DFT results

TiSiSb [P4/nmm], (100) slab, film thickness 10.8 Å by HSE06 -> work function φ 4.31 eV
Cu2Al, (10-10) film, about 11 Å thick ({211} on the underlying cubic axes) by HSE06 -> work function φ 4.46 eV
GaAlNP [P3m1], neutral P-on-N antisite, 36-atom cell by PBEsol -> calculated energy separation between the highest filled and lowest empty states 0.000 eV
SnSSe, Sb on the S site in a sheet, 1 out of 12 by r²SCAN -> total magnetic moment per cell 1 Bohr magnetons, highest spin magnetic moment among all atomic sites 0.332 Bohr magnetons
ZnTe [R3̄m], two-dimensional crystal, number of layers: 2 by r²SCAN+D3(BJ) -> calculated E_gap 1.36 eV; vs lab value: bulk ZnTe (F-43m): band gap 2.26 eV
Zr₃CN₂ [P6̄m2], neutral C vacancy, 36-atom supercell, elemental reference states by PBEsol -> energy of formation 0.82 eV
TlLuPo₂ [R3̄m], (112̄0) slab, film thickness 4.4 Å by PET-MAD-S 1.6 (machine-learned potential) -> γ_surf 0.30 J m-2
ZrB12 [Fm-3m], (001) surface, 11.0 Å film by r²SCAN -> work function φ 5.31 eV
L21 SnNi₂Hf, (110) slab, film thickness 11.0 Å by optB86b-vdW -> work function φ 4.36 eV
Cd4ZnHgS3Te3 [Cm] by r²SCAN -> enthalpy of formation -0.55 eV per atom
Fe₅Cr₃V [Imm2] by PBEsol -> N(E) within ~0.4 eV of EF 1.134 states/eV per atom, spin polarisation of the electronic states near the Fermi level 26.98 %, highest spin magnetic moment among all atomic sites 2.048 Bohr magnetons, mixing energy relative to VCr₈ and VFe₈ in the I4/mmm structure 101.1 meV per atom
NiVLaP₂ [I4̄m2], (100) slab, film thickness 3.8 Å by r²SCAN -> mean nearest-neighbour (NN) spacing 2.373 angstrom, geometric slab thickness excluding atomic radii 4.493 angstrom, smallest interatomic separation 2.170 angstrom